Computed values

## Br1 Ni1 Te1 (C2/m, No. 12)
rev-vdW-DF2 results
density of states within about 0.2 eV of the Fermi energy: 0.821 states/eV per atom

## Mn1 Sn2 (I4/mmm, No. 139)
MS-B86bl results
remark: not the ground state
average volume per atom: 22.1 Å3/atom
observed: Mn1 Sn2 (I4/mcm): volume 19.94 Å³/atom (157 K, diffraction)

## Cl7 I1 Mo2 O2 (P1, No. 1), +1.5% biaxial strain in the (100) plane
HSE06 results
calculated lowest direct bandgap: 1.301 eV

## Ag1 Au2 Bi2 In1 (P-4m2, No. 115)
TM results
enthalpy of formation: 0.03 eV atom⁻¹

## MgCdTeSe (P4/mmm)
PBEsol results
density of states within about 0.2 eV of the Fermi energy: 0.160 states/eV per atom
⟨v$_F$⟩: 4.215 10⁵ m/s

## Bi3 In3 Pd1 (I4mm, No. 107)
PET-OMAD-S (machine-learned potential) results
average volume per atom: 25.4 Å3/atom

## Ge2 Nb1 Pd3 (P6$_3$/mmc, No. 194)
MACE-MPA-0 (machine-learned potential) results
VRH shear modulus G: 28.93 GPa
VRH-averaged elastic modulus E: 81.88 GPa
C11: 217.0 GPa
C12: 186.2 GPa
C13: 106.4 GPa
C33: 228.3 GPa

## AuSnBi (I4mm)
HSE06 results
calculated energy band gap: 0.00 eV

## HfW2O8 (P-3m1)
DD-RSH-CAM results
calculated energy band gap: 6.59 eV

## Ag2AlGaO4 (P2/m)
r²SCAN results
average volume per atom: 11.5 Å3/atom

## CsNa2P (Fm-3m)
evGW0@r2SCAN results
calculated lowest direct bandgap: 2.252 eV

## Au1 In1 O2 (R-3m, No. 166)
PBEsol results
mass per unit volume: 9.731 g/cm3
mean distance to the closest neighbouring atom: 2.072 angstrom
lattice parameter along the a axis: 3.313 angstrom
cell length c: 18.51 angstrom
average of the 2 shortest interatomic distances from the Au site: 2.036 angstrom

## KFeF6 (R-3)
PBEsol results
average volume per atom: 13.9 Å3/atom

## perovskite SrBiO$_3$, +1.5% biaxial strain in the (010) plane
r²SCAN results
effective mass of electrons: 0.38 m₀

## Cu3 In1 Sr1 Te4 (Ama2, No. 40)
TASK results
hole effective mass (harmonic mean over directions): 0.302 m₀

## Ag2Cd3Sn (C2/m), on the lattice of Ag2In3Sn
optB88-vdW results
density of states within about 0.2 eV of the Fermi energy: 0.361 states/eV per atom

## Ni1 Si3 Ti1 W1 (Amm2, No. 38)
MACE-MPA-0 (machine-learned potential) results
remark: doubtful: it relaxed to a cell whose proportions differ from the given one's by over 8%
lowest optical-branch frequency at the BZ center (negative for an imaginary mode): 109.8 cm^-1

## Al1 Cu1 Te2 (I-42d, No. 122), +1.6% uniaxial strain along [100]
HSE06 results
calculated lowest direct bandgap: 2.169 eV
energy relative to the unstrained structure: 0.933 meV atom⁻¹
σ (uniaxial, tension positive): 0.619 GPa
observed: unstrained Al1 Cu1 Te2 (I-42d): band gap 2.06 eV (approximate)

## Cr1 Ga1 (Pm-3m, No. 221)
PBEsol+DMFT results
maximum dynamically screened moment of a d shell in the paramagnetic state: 2.876 μ_B
largest instantaneous d-shell magnetic moment: 3.292 μ_B

## Ag2 Au1 In2 (I4mm, No. 107)
PET-OMat-S (machine-learned potential) results
remark: without LO-TO splitting
top zone-centre optical mode: 149 cm^-1

## Ni2RhAl3 (P3m1)
r²SCAN results
bulk elastic modulus: 158 GPa

## Ag1 Hf1 Zr4 (P4/mmm, No. 123)
PBEsol results
density of states within about 0.2 eV of the Fermi energy: 1.071 states/eV per atom
VRH shear modulus G: 39.88 GPa
VRH-averaged elastic modulus E: 106.1 GPa
C11: 159.9 GPa
C12: 55.35 GPa
C13: 92.86 GPa

## Cr1 N4 V2 W1 (P-6m2, No. 187), P-6m2 order with 18% unlike pairs
PBEsol results
density of states within about 0.4 eV of the Fermi energy: 0.497 states/eV per atom

## MgV2Se4 (C2/m)
PET-OMat-S (machine-learned potential) results
average volume per atom: 19.5 Å3/atom